Simulation summary

1. yttrium scandium indium nitride (YSc2In2N5) (space group Cm), +1% biaxial strain in the (001) plane: DFT (PBEsol) electron effective mass 0.47 m₀
2. Pb2ZrTiO6 (space group Pmm2), +2.4% biaxial strain in the (010) plane, other dimensions held: PET-MAD-S 1.6 (machine-learned potential) E(ε) − E(0) 11.28 meV per atom, mean in-plane stress (negative in compression) 5.014 GPa
3. ordered LaSb0.25As0.75 (space group Pm-3m): AM05 (remark: doubtful: the k-mesh, or the interpolation on it, may be too coarse) lowest Γ-point phonon frequency excluding acoustic modes (imaginary reported as negative) -59.85 cm^-1
4. chromium telluride (CrTe2), ultrathin sheet, +1% uniaxial strain in its plane, at right angles to a shortest lattice vector: CHGNet 0.3.0 (machine-learned potential) E(ε) − E(0) 0.144 meV per atom, in-plane uniaxial stress (+ tensile, − compressive) 0.099 N/m
5. BN (space group P-6m2), -1% biaxial strain in the (0001) plane: GFN1-xTB (tight binding) (remark: doubtful) electron effective mass 1.52 m₀
6. Ti-Ta-Co compound TiTa3Co8 (space group P-4m2), -2% biaxial strain in the (001) plane: DFT (PBEsol) mean atomic volume 11.8 Å3/atom
7. ReSTe, ultrathin sheet: PBEsol+SOC density of states N(E) averaged over approximately E_F ± 0.2 eV 0.757 states/eV per atom
8. CaCu5-type LaCo5 (space group P6/mmm), at 9 GPa: DFT (PBEsol) mean atomic volume 13.0 Å3/atom; vs lab value: LaCo5 (P6/mmm) at ambient pressure: volume 14.96 Å³/atom (diffraction)
9. half-Heusler TiPtGe, +2.4% uniaxial strain along [001], other dimensions held: PET-OMAD-S (machine-learned potential) E(ε) − E(0) 6.198 meV per atom, uniaxial stress (tension positive) 4.767 GPa
10. magnesium zinc oxide (MgZn2O3) (space group F222): HSE06@PBE computed energy gap 3.11 eV; vs lab value: MgZn2O3 (alloy, P63mc): band gap 3.99 eV (film, optical transmission)
11. In3Al2GaSe6, sheet: HSE06@PBE computed energy gap 2.39 eV
12. aluminum nitride (AlN), +2% biaxial strain in the (0001) plane: DFT (PBEsol) (remark: without LO-TO splitting) highest Γ-point phonon frequency 700 cm^-1; vs lab value: AlN (F-43m): highest zone-centre phonon 646 cm⁻¹ (film, infrared spectroscopic ellipsometry)
13. lithium molybdenum iron phosphide (Li4MoFe3P4) (space group Amm2), -3% biaxial strain in the (100) plane: revPBE net spin moment 0.24 μ_B/atom
14. β-quartz GeO2 (space group P6222): HSE06@PBE computed energy gap 4.86 eV; vs lab value: GeO2 (rutile, P42/mnm): band gap 4.68 eV (10 K, optical absorption)
15. AgBiNCl (space group R3m): rev-vdW-DF2 E_f 0.08 eV atom⁻¹
16. cubic PbHfO3 (space group Pm-3m): GLLB-SC computed energy gap 4.70 eV; vs lab value: PbHfO3 (perovskite, Pbam): band gap 3.4 eV (optical measurement)
17. gallium aluminum arsenide (Ga2AlAs3) (space group I-4m2): PW91 bulk modulus 64 GPa
18. Mn-Fe-Co compound MnFe2Co (space group Cmmm), +4.5% biaxial strain in the (100) plane, other dimensions held: rVV10 computed energy gap 0.00 eV
19. ordered Nb0.5Ta0.5Al3 (space group Cmmm): MACE-MPA-0 (machine-learned potential) E_f -0.39 eV atom⁻¹
20. ordered NiSi0.75Ge0.25 (space group Pm), -0.75% biaxial strain in the (010) plane: RPBE density of states N(E) averaged over approximately E_F ± 0.2 eV 0.288 states/eV per atom
21. cesium rhodium gold carbide (Cs4RhAuC4) (space group P-3m1): optB88-vdW computed minimum direct band gap 0.780 eV
22. silver copper germanide (AgCu2Ge) (space group Pm), on the lattice of AgCu2Sn: DFT (PBE) density of states N(E) averaged over approximately E_F ± 0.2 eV 0.314 states/eV per atom
23. wurtzite SiC: DFT (PBEsol) ΔE (vs. R3m phase) 2.19 meV per atom
24. LiCu2 (space group P6/mmm): PBE+D3(BJ) (remark: doubtful) avg. Fermi velocity v_F 9.162 10⁵ m/s